Computed values

With DFT (PBEsol), we obtain for Ba$_4$Ti$_2$PtO$_{10}$ (Cmce, orthorhombic) (under uniaxial strain of +2% in the [010] direction) a mean atomic volume of 14.7 Å³ per atom. In the lab, unstrained Ba4Ti2PtO10 (Cmce) shows a volume of 14.81 Å³/atom (diffraction). Calculations on B1 silver monochloride (-2% isotropic strain within the (111) plane) with PBE+D3(BJ) yield a mean atomic volume of 21.0 Å³ per atom. Experiment gives unstrained AgCl (Fm-3m) a volume of 21.33 Å³/atom (diffraction). With SevenNet-0 (machine-learned potential), we obtain for ordered Ge$_{0.125}$Si$_{0.875}$ (P-4m2, tetragonal) a mean atomic volume of 20.8 Å³ per atom. With DFT (PBEsol), we obtain for SnSi3C2Ge2 (P3m1) a mean atomic volume of 16.8 Å³ per atom.